DFT results

Crystal & Symmetry & System & Theory & Remark & Result & measured \\
\hline
ScZnRhO$_{4}$ & Imma, No. 74 & Ru substituting for Rh, 1 out of 4 & DD-RSH-CAM & - & computed maximum gap around the Fermi energy 3.517 eV; computed highest occupied to lowest unoccupied eigenvalue gap 3.517 eV; net μ$_{spin}$ per cell 1 μB; highest spin magnetic moment among all atomic sites 0.786 μB & - \\
Ta3Ni2 & I4/mmm & neutral Ta-on-Ni antisite, 25-atom cell, Ta-rich & LDA & doubtful: it includes the strain energy of another functional's geometry & ΔE$_{f}$ 0.74 eV & - \\
MnCr$_{2}$O$_{8}$ & - & neutral Mn-on-Cr antisite in a sheet, 33-atom supercell & SCAN+rVV10 & doubtful: the run may have ended in a false, metastable or unconverged electronic or spin state & computed maximum gap around the Fermi energy 1.272 eV; computed highest occupied to lowest unoccupied eigenvalue gap 0.000 eV & - \\
calcium titanate & R-3, No. 148 & N substituting for O, 1 out of 24 & HISS & - & computed maximum gap around the Fermi energy 3.358 eV; computed highest occupied to lowest unoccupied eigenvalue gap 3.358 eV; net μ$_{spin}$ per cell 1 μB; highest spin magnetic moment among all atomic sites 0.701 μB & undoped CaTiO3 (Pnma): band gap = 3.2 eV (powder, 295 K, UV-vis absorption) \\
rhombohedral lanthanum aluminate & R-3c, No. 167 & Pb substituting for Al, 7.14% Pb substitution & r2SCAN & - & net μ$_{spin}$ per cell 1 μB; highest spin magnetic moment among all atomic sites 0.224 μB & - \\
zinc tungstate & P2/c, No. 13 & B substituting for Zn, 1 out of 4 & r2SCAN+rVV10 & doubtful & computed maximum gap around the Fermi energy 1.863 eV & - \\
SrRh$_{2}$Ga$_{2}$ (010) surface & Fddd, No. 70 & 10.5 Å thick layer & vdW-DF-cx & doubtful: it includes the strain energy of another functional's geometry & E$_{surf}$ 1.58 J/m2 & - \\
AgBiSBr$_{2}$ & Cmcm, No. 63 & neutral Ag vacancy defect, 30-atom supercell & B3LYP & doubtful & net μ$_{spin}$ per cell 1 μB & - \\
MgAg8In2 & C2/m & - & r2SCAN & - & cell length a 15.12 angstrom; cell length b 4.120 angstrom; c lattice constant 6.710 angstrom; volumetric mass density 9.246 g/cm³; average nearest-neighbor distance ⟨d$_{NN}$⟩ 2.886 angstrom; lattice angle β of the conventional cell 106.3 ° & - \\
D019 trititanium aluminide & - & Ir substituting for Ti, 1 out of 18 & r2SCAN & - & cell length a 5.757 angstrom; c lattice constant 4.598 angstrom; avg. dopant–NN distance (12 neighbors) 2.834 angstrom; relative change in volume per atom -1.458 % & - \\
Ca$_{3}$WN$_{3}$ (0001) surface & P6$_{3}$/m, No. 176 & 12.5 Å thick layer & HSE06 & - & electronic DOS in a window of about ±0.2 eV centered on the Fermi energy 0.195 states/eV per atom & - \\
AgBSe2 & - & neutral Se vacancy (4-fold site) in a sheet, 32-atom cell & LDA & doubtful & ionization potential 5.44 eV & - \\